{"compound": "BaTaO3", "space_group": "Pm-3m", "method": "MACE-MPA-0 (machine-learned potential)", "volume [Å³ per atom]": 14.1}
{"compound": "fcc Ti", "method": "LDA", "volume [Å³ per atom]": 16.0, "expt.": "Ti (P63/mmc): volume 17.66 Å³/atom (diffraction)"}
{"compound": "η2-AlCu", "space_group": "C2/m", "system": "+1.5% uniaxial strain along [001]", "method": "LDA", "volume [Å³ per atom]": 13.4, "expt.": "unstrained AlCu (C2/m): volume 14.03 Å³/atom (diffraction)"}
{"compound": "TiNbVN3", "space_group": "Imm2, #44", "method": "SevenNet-l3i5 (machine-learned potential)", "volume [Å³ per atom]": 9.8}
{"compound": "Ag6AsPO8", "space_group": "P23, #195", "system": "at 4 GPa", "method": "PBEsol", "volume [Å³ per atom]": 13.3}
{"compound": "Ga5Al3N8", "space_group": "P3m1", "system": "+1% uniaxial strain along [1-100]", "method": "PBEsol", "volume [Å³ per atom]": 11.1}
{"compound": "LuGdTe2", "space_group": "R-3m, #166", "method": "PBEsol", "volume [Å³ per atom]": 27.7}
{"compound": "MgZn7O8", "space_group": "Pm, #6", "system": "uniaxial strain ∥ [010]: +0.8%", "method": "PBE", "volume [Å³ per atom]": 12.3}
{"compound": "AlNb2Mo3Co7", "space_group": "R3m", "method": "MACE-MPA-0 (machine-learned potential)", "volume [Å³ per atom]": 12.8}
{"compound": "BAl7P8", "space_group": "R3m, #160", "method": "PBEsol", "volume [Å³ per atom]": 19.4}
{"compound": "antifluorite Na2S", "space_group": "Fm-3m, #225", "system": "-0.8% isotropic strain within the (001) plane", "method": "PET-OMat-S (machine-learned potential)", "volume [Å³ per atom]": 23.4, "expt.": "unstrained Na2S (Fm-3m): volume 23.39 Å³/atom (diffraction)"}
{"compound": "Sr2HfZrO6", "space_group": "P4/mbm, #127", "system": "+2.4% isotropic strain within the (001) plane", "method": "PET-OMAD-S (machine-learned potential)", "volume [Å³ per atom]": 14.1}
{"compound": "Ba2AgSb", "space_group": "Fm-3m", "system": "+0.5% biaxial strain in the (110) plane", "method": "PBE", "volume [Å³ per atom]": 36.6}
{"compound": "ZnCdSn2O6", "space_group": "R3, #146", "system": "at 10 GPa", "method": "PET-MAD-S 1.6 (machine-learned potential)", "volume [Å³ per atom]": 11.4}
{"compound": "HgBe3S2Se2", "space_group": "P3m1, #156", "method": "WC", "volume [Å³ per atom]": 18.1}
{"compound": "MnCoPd2", "space_group": "Pmmm, #47", "system": "uniaxial strain ∥ [001]: -0.5%", "method": "PBE", "volume [Å³ per atom]": 14.1}
{"compound": "GeSi3C", "space_group": "Cm, #8", "method": "PET-OMat-S (machine-learned potential)", "volume [Å³ per atom]": 16.5}
{"compound": "ZrTi9Ge6", "space_group": "Amm2, #38", "system": "+0.8% isotropic strain within the (010) plane", "method": "PBEsol", "volume [Å³ per atom]": 16.2}
{"compound": "cubic perovskite BaTiO3", "method": "PBE", "volume [Å³ per atom]": 13.0, "expt.": "volume 12.89 Å³/atom (diffraction)"}
{"compound": "IrSi", "space_group": "P213, #198", "method": "PBEsol", "volume [Å³ per atom]": 13.2, "expt.": "IrSi (Pnma): volume 13.99 Å³/atom (diffraction)"}
{"compound": "NiZn4", "space_group": "Im-3m, #229", "method": "PBEsol", "volume [Å³ per atom]": 16.1}
{"compound": "NaCuS", "space_group": "P4/nmm, #129", "method": "r2SCAN", "volume [Å³ per atom]": 16.7}
{"compound": "PdPtSe2", "space_group": "R3m, #160", "method": "optB88-vdW", "volume [Å³ per atom]": 20.6}
{"compound": "K2SbNbO6", "space_group": "P4/mmm, #123", "method": "PBEsol", "volume [Å³ per atom]": 12.6}
{"compound": "GaYN2", "space_group": "Pmc21, #26", "method": "SevenNet-l3i5 (machine-learned potential)", "volume [Å³ per atom]": 14.9}
{"compound": "Zr3Ge3N8", "space_group": "R3, #146", "method": "PET-OMat-S (machine-learned potential)", "volume [Å³ per atom]": 13.8}
{"compound": "MgInAlO4", "space_group": "R3m", "system": "+0.5% uniaxial strain along [0001]", "method": "SevenNet-l3i5 (machine-learned potential)", "volume [Å³ per atom]": 11.6}
{"compound": "ZrTi3Se8", "space_group": "P-4m2, #115", "method": "GFN1-xTB (tight binding)", "volume [Å³ per atom]": 23.0}
{"compound": "TaNbC2", "space_group": "P-6m2", "method": "PET-OMat-S (machine-learned potential)", "volume [Å³ per atom]": 11.7}
{"compound": "Ba3ZrTi2O9", "space_group": "P-3m1, #164", "method": "PET-MAD-S 1.6+D3(BJ) (machine-learned potential)", "volume [Å³ per atom]": 13.3}
{"compound": "LiCd", "space_group": "Pm-3m", "method": "PET-OMat-S (machine-learned potential)", "volume [Å³ per atom]": 18.4}
{"compound": "SnHgS2", "space_group": "R-3m", "method": "PBEsol", "volume [Å³ per atom]": 21.8}